First-principles data

## beta-Sn, (110) facet, 8.2 Å slab
PBEsol results
calculated E_g: 0.00 eV
expt.: bulk Sn (I41/amd): band gap 0 eV (a metal, no gap)

## Mg2ZnO3 in #71, (001) facet, 18.1 Å slab
PBEsol results
IP: 4.44 eV

## InMo3 in #225
PBE results
calculated E_g: 0.00 eV

## Ta3N5 in #63, (001) facet, 15.4 Å slab
PBEsol results
surface energy γ: 1.93 J m-2